## TiHfSiGe (space group Pm)
DFT (PBE) results
mean density of states in a window of roughly ±0.2 eV centred on EF: 0.333 states/eV per atom

## CdNiLa4 (space group F-43m)
DFT (PBE) results
net magnetic moment μ: 0.00 μB/atom

## GeSiO4 (space group Cmmm), -1.2% uniaxial strain along [100]
HSE03 results
calculated E_gap: 4.47 eV

## ZnCd2CaO4 (space group P1)
DFT (PBE) results
remark: doubtful
hole effective mass (harmonic mean over directions): 0.583 m0

## CsCl-type MgPd (space group Pm-3m)
DFT (PBE) results
remark: doubtful
average electron speed at the Fermi level: 7.895 10⁵ m/s

## ferruccite (NaBF4) (space group Cmcm)
DFT (PBEsol) results
largest B–ligand distance in the first coordination shell: 1.408 Å

## Ge4Sn2S4TeSe (space group Amm2)
DFT (PBE) results
formation energy per atom: -0.23 eV/atom

## Ag2SiO3 (space group Pmmn)
DFT (PBEsol) results
Hill-averaged shear modulus GH: 30.24 GPa
polycrystalline Young's modulus (Hill): 83.42 GPa
ν (Hill average): 0.380
polycrystalline longitudinal elastic wave velocity vl: 4.929 km s⁻¹
polycrystalline shear wave velocity: 2.172 km s⁻¹
Debye temperature ΘD from the average sound velocity: 313.7 K

## InB7N8 (space group Cmm2)
PET-OMat-S+D3(BJ) (machine-learned potential) results
lowest optical phonon frequency at Γ (imaginary shown as negative): -291.3 1/cm

## Hf2GeO3 (space group P-6m2)
DFT (PBEsol) results
average volume per atom: 13.1 Å³/atom

## Ba2HfPbO6 (space group I4/m)
optB88-vdW results
remark: doubtful
hole effective mass (harmonic mean over directions): 2.147 m0

## Ge3SiO8 (space group C2/m), +2% uniaxial strain along [001], other dimensions held
DFT (r2SCAN) results
hole effective mass (harmonic mean over directions): 1.340 m0
elastic strain energy: 3.562 meV/atom
σ (uniaxial, tension positive): 6.983 GPa

## ordered Mg0.2Zn0.8O (space group I-4m2), -4.5% isotropic strain within the (100) plane
DFT (PBE) results
average volume per atom: 11.8 Å³/atom

## ZnSnO2 (space group P4mm), at 1.5 gigapascals
GLLB-SC results
remark: doubtful
hole effective mass (harmonic mean over directions): 0.697 m0

## MoRe3O12 (space group Im-3m)
DFT (PBEsol) results
remark: without LO-TO splitting
highest-frequency Γ mode without LO–TO splitting: 957 1/cm

## TiSO5 (space group Pnma), shear strain of +3% between the [100] and [001] directions
DFT (PBE) results
remark: doubtful
hole effective mass (harmonic mean over directions): 1.630 m0

## Hf2PbBaO6 (space group P4/mmm)
DFT (PBE) results
remark: without LO-TO splitting
highest-frequency Γ mode without LO–TO splitting: 730 1/cm

## Sn3CdS4 (space group R-3m)
PET-MAD-S 1.6 (machine-learned potential) results
remark: without LO-TO splitting
highest-frequency Γ mode without LO–TO splitting: 240 1/cm

## ZrAl2SrO6 (space group P4/mmm)
DFT (PBEsol) results
remark: doubtful
hole effective mass (harmonic mean over directions): 0.783 m0

## TiNb4VN6 (space group Pmm2)
DFT (PBEsol) results
formation energy per atom: -1.32 eV/atom

## SiO2 (space group Pccn), +1% isotropic strain within the (100) plane
HSE06@PBE results
calculated Eg^dir: 7.496 eV
experiment: unstrained SiO2 (P42/mnm): optical gap = 8.75 eV (single crystal, 290 K, optical absorption threshold)

## ordered LaAl1.5In0.5 (space group Pmm2), -2% isotropic strain within the (001) plane
PET-OMAD-S (machine-learned potential) results
elastic strain energy: 6.274 meV/atom
half-trace of the in-plane stress tensor (compression negative): -2.145 GPa

## NbWS2Se2 (space group P3m1)
LDA+SOC results
mean density of states in a window of roughly ±0.2 eV centred on EF: 0.472 states/eV per atom

## GeTa4C4Sn (space group P3m1)
MACE-MPA-0 (machine-learned potential) results
stiffness matrix element C44: 25.60 GPa
ν (Hill average): 0.409
polycrystalline longitudinal elastic wave velocity vl: 3.956 km s⁻¹
polycrystalline shear wave velocity: 1.551 km s⁻¹
Debye temperature ΘD from the average sound velocity: 209.3 K

## Cd5HgZn2Se8 (space group P3m1), +2% uniaxial strain along [0001], other dimensions held
DFT (PBE) results
average distance from each atom to its closest neighbor: 2.636 Å
minimum first-shell distance around Cd: 2.678 Å
largest Cd–ligand distance in the first coordination shell: 2.716 Å

## TiScN2 (space group P4/mmm), at 5 gigapascals
DFT (PBEsol) results
lowest optical phonon frequency at Γ (imaginary shown as negative): 288.6 1/cm

## ordered Mg0.5Zn0.5O (space group P3m1), +0.5% isotropic strain within the (0001) plane
PET-OMat-S (machine-learned potential) results
average volume per atom: 12.4 Å³/atom

## ordered Ge0.25Si0.75 (space group P3m1), -1.5% isotropic strain within the (0001) plane
HSE06@PBE results
calculated Eg^dir: 1.460 eV

## wurtzite ZnO (space group P63mc), -1.5% uniaxial deformation along [11-20]
DFT (PBEsol) results
cell length a: 3.235 Å
c-axis lattice parameter: 5.235 Å
ρ: 5.761 g cm⁻³
average distance from each atom to its closest neighbor: 1.966 Å
minimum first-shell distance around O: 1.966 Å
largest O–ligand distance in the first coordination shell: 1.973 Å
experiment: unstrained ZnO (wurtzite, P63mc): a = 3.249, c = 5.207 Å (300 K); unstrained ZnO (zincite, P63mc): density = 5.606 g/cm³

## CsKH6HfO6 (space group R3)
DFT (PBEsol) results
remark: doubtful: it relaxed to a cell whose proportions differ from the given one's by over 8%
average volume per atom: 11.4 Å³/atom

## AlVO3 (space group R32), +1% uniaxial deformation along [11-20]
DFT (PBEsol) results
mean density of states in a window of roughly ±0.2 eV centred on EF: 0.493 states/eV per atom
DOS spin polarization near EF: 99.99 %
largest local magnetic moment (spin contribution): 1.458 μB
elastic strain energy: 0.786 meV/atom
σ (uniaxial, tension positive): 2.890 GPa

## MoW3S6Se2 (space group Imm2)
PBE+D3(BJ) results
formation energy per atom: -0.86 eV/atom